Computed values

At the PBE level, Ba3V2O8 (R-3m) shows a V/N of 16.3 Å³/atom. Measurements on Ba3V2O8 (R-3m) find a volume of 15.79 Å³/atom (diffraction). According to r2SCANh, M-type hexaferrite SrFe12O19 has a V/N of 10.7 Å³/atom. As measured, it has a volume of 10.81 Å³/atom (293 K, diffraction). According to revPBE, orthorhombic platinum monogermanide has a V/N of 17.1 Å³/atom. As measured, it has a volume of 16.14 Å³/atom (diffraction). According to r2SCAN+D3, RbBa2P5O15 (#7) has a V/N of 14.9 Å³/atom. Experiment gives it a volume of 14.94 Å³/atom (173 K, diffraction). According to revTPSS, cubic Laves phase SmRh2 has a V/N of 17.7 Å³/atom. In experiments on it, the volume is 17.61 Å³/atom (diffraction). At the HSEsol level, CeRu4P12 (Im-3) shows a V/N of 14.9 Å³/atom. According to PBE, KSb (#14) has a V/N of 39.6 Å³/atom. Experiment gives KSb (P21/c) a volume of 37.95 Å³/atom (diffraction). At the r2SCAN+rVV10 level, tungsten (#229) shows a V/N of 15.8 Å³/atom. As measured, it has a volume of 15.85 Å³/atom (298 K, diffraction). According to LDA, tungsten ditelluride (#31) has a V/N of 24.7 Å³/atom. According to RPBE, half-Heusler hafnium nickel tin has a V/N of 19.6 Å³/atom. In experiments on it, the volume is 18.76 Å³/atom (diffraction). According to r2SCAN0, cotunnite-type calcium hydride has a V/N of 11.8 Å³/atom. Measurements on it find a volume of 12.23 Å³/atom (293 K, diffraction). According to r2SCAN, γ′-trinickel aluminide (#221) has a V/N of 11.0 Å³/atom.